TaNb₃P₂N₂ in Cm was studied in r2SCAN, where its mean atomic volume equals 13.5 A^3/atom.

Cd2Be2S3Se in Amm2 (at 7.5 GPa) was studied in r2SCAN, where its mean atomic volume equals 18.4 A^3/atom.

ZrNb₂Al₂ in P4/mbm was studied in MACE-MPA-0 (machine-learned potential), where its mean atomic volume equals 17.9 A^3/atom.

Within PET-MAD-S 1.6 (machine-learned potential), KHBr2 in I4/mcm is found to have a mean atomic volume of 27.7 A^3/atom.

Within r2SCAN, BaPt3B2 in P6/mmm is found to have a mean atomic volume of 15.1 A^3/atom.

Within SG4, Pd₂AuAl in P4/mmm is found to have a mean atomic volume of 14.8 A^3/atom.

LiNbO3-type magnesium metasilicate (at 6 GPa) was studied in r2SCAN, where its mean atomic volume equals 8.2 A^3/atom. Measurements on MgSiO3 (Pbca) at ambient pressure find a volume of 10.40 Å³/atom (diffraction).

W₂NbSb in P4₂/mmc was studied in PBEsol, where its mean atomic volume equals 16.9 A^3/atom.

Within HSE06, ZrTiAg in I4mm (+2% uniaxial strain along [100]) is found to have a mean atomic volume of 19.3 A^3/atom.

Within PBEsol, ZrRuNiIn in F-43m is found to have a mean atomic volume of 15.9 A^3/atom.

CaLa₂AlO in P4/mmm was studied in AM05, where its mean atomic volume equals 24.0 A^3/atom.

AlO in I4/mmm was studied in r2SCAN, where its mean atomic volume equals 12.8 A^3/atom.